DFT results

RhZn13 in C2/m by r2SCAN => E_f -0.14 eV per atom
YCoSn in No. 12 by r2SCAN => avg. Bader vol. (Y) 16.6 Å³, avg. Bader vol. (Co) 18.0 Å³, avg. Bader vol. (Sn) 27.8 Å³
PS2 in C2 by r2SCAN+rVV10 => B/G 2.69, compressional wave velocity 3.64 km/s, shear sound velocity 1.81 km/s, mean acoustic wave velocity 2.04 km/s, T_Debye 213 K, minimum lattice contribution to the thermal conductivity 0.50 W/(m K)
ZrO₂ (zirconia) in No. 61 by r2SCAN => V/N 13.3 Å^3/atom [experimental value: ZrO2 (P21/c): volume = 11.72 Å³/atom (diffraction)]